DFT results

With RPBE, we obtain for ZrSiS [P4/nmm, no. 129] a vL of 6.86 km s⁻¹, a transverse sound velocity vt of 4.13 km s⁻¹ and a Debye temperature of 520 K.
When W (Im-3m) is measured, the longitudinal speed of sound is 5320 m/s (bcc), the transverse speed of sound is 2.89 km/s (polycrystal, 295 K) and the Debye temperature is 400 K (compiled low-temperature limit). With RPBE, we obtain for W [Im-3m] a vL of 5.13 km s⁻¹, a transverse sound velocity vt of 2.81 km s⁻¹ and a Debye temperature of 367 K.
Calculations on vulcanite CuTe [Pmmn, no. 59] with PBE yield a vL of 1.78 km s⁻¹, a transverse sound velocity vt of 1.03 km s⁻¹ and a Debye temperature of 79.7 K.
When Pb (Fm-3m) is measured, the longitudinal speed of sound is 2.16 km/s (polycrystal, 295 K), the transverse speed of sound is 700 m/s (rolled) and the Debye temperature is 105 K (0 K, from elastic constants). Calculations on fcc Pb with revPBE yield a vL of 2.19 km s⁻¹, a transverse sound velocity vt of 1.00 km s⁻¹ and a Debye temperature of 104 K.
With vdW-DF2, we obtain for EuZn₂P₂ [P-3m1, no. 164] a vL of 4.33 km s⁻¹, a transverse sound velocity vt of 2.53 km s⁻¹ and a Debye temperature of 298 K.
Calculations on sanmartinite (ZnWO₄) with MS2 yield a vL of 5.36 km s⁻¹, a transverse sound velocity vt of 2.59 km s⁻¹ and a Debye temperature of 387 K.
In the lab, NaCl (Fm-3m) shows a longitudinal speed of sound of 4.63 km/s (298 K), a transverse speed of sound of 2.7 km/s (298 K) and a Debye temperature of 281 K (representative value). Calculations on NaCl with r²SCAN yield a vL of 4.79 km s⁻¹, a transverse sound velocity vt of 2.79 km s⁻¹ and a Debye temperature of 326 K.
Experiment gives ZrNi (Cmcm) a Debye temperature of 270 K (CrB type). Calculations on B33 ZrNi with rev-vdW-DF2 yield a vL of 5.12 km s⁻¹, a transverse sound velocity vt of 2.26 km s⁻¹ and a Debye temperature of 293 K.